Computed values

| formula | space group | case | functional | result | expt. |
|---|---|---|---|---|---|
| V4AlC3 MAX phase | P63/mmc | - | a learned potential, quasi-harmonic to first order, on a structure that the potential relaxed and DFT didn't | thermal expansion coefficient along the c axis at 300 K from a machine-learned potential 5.8 ×10⁻⁶ K⁻¹ | - |
| Ti5N2 | C2/c | - | r²SCAN | mean atomic volume 13 A^3/atom | - |
| ZrNF (zirconium nitride fluoride) | P2$_1$/c, #14 | - | the RPA on formation and cohesion (on r2SCAN's orbitals) | cohesive energy in the random-phase approximation 6.46 eV atom⁻¹ | - |
| Mn2Rh3Al | Cmmm | - | r²SCAN | heat of formation -0.7 eV atom⁻¹ | - |
| Bi$_4$Si$_3$O$_{12}$ (bismuth orthosilicate) | I-43d, #220 | - | r2SCAN+rVV10 | mean atomic volume 14 A^3/atom | volume = 14.38 Å³/atom (diffraction) |
| NaC$_3$H$_{10}$P$_2$O$_7$N·H$_2$O | P-1, #2 | - | diffusion Monte Carlo on cohesion (with LDA's fixed nodes) | DMC atomization energy per atom 4.25 eV atom⁻¹ | - |
| KHS$_3$ | P2$_1$, #4 | - | diffusion Monte Carlo on cohesion (with LDA's fixed nodes) | DMC atomization energy per atom 2.91 eV atom⁻¹ | - |
| β-zinc tetraborate | - | - | a learned potential, at 300 K with vibrations, on a structure that the potential relaxed and DFT didn't | vibrationally corrected equilibrium volume at 300 K (machine learning interatomic potential) 7.55 A^3/atom | - |
| KCaBO$_3$ | C2/c, #15 | - | r²SCAN | mass density 2.85 g/cm^3; energy above the lowest-energy combination of other phases -12 meV/atom; cohesive energy E$_c$ 5.71 eV atom⁻¹ | - |
| HfV$_2$O$_6$ (hafnium vanadium oxide) | Pbcn, #60 | double counting: following, bands: pbesol, kelvin: 600 | PBEsol+DMFT at 600 K | minimum of the magnetic-ion character at the VBM and at the CBM (DMFT, 0 if gapless or if the gap is set by a wide band) 0.00 % | - |
| α-copper pyrovanadate | - | - | r²SCAN | mass density 4.03 g/cm^3; energy above the lowest-energy combination of other phases 8 meV/atom; cohesive energy E$_c$ 5.25 eV atom⁻¹ | density = 3.969 g/cm³ (α, single crystal, measured density) |
| beta-Li3TaO4 | C2/c | - | r²SCAN | shear modulus 65 GPa; Young modulus 161 GPa | - |
| Ti-Sn compound Ti$_2$Sn$_3$ | Cmce, #64 | - | r²SCAN | net spin moment 0.0 μ_B/atom | - |
| HgCd3Se4 | P-43m | - | derived from G0W0@HSE06 | band gap increase from HSE06 to G0W0 0.34 eV | - |
| La$_3$Ge$_2$Si$_2$ | C2/m, #12 | compare: mixture | RPBE against the same mixture relaxed again | RPBE energy relative to the mixture of competing phases 2 meV/atom | - |
| Gd2CoOs3Ge4 | P-4m2 | - | r²SCAN | heat of formation -0.4 eV atom⁻¹ | - |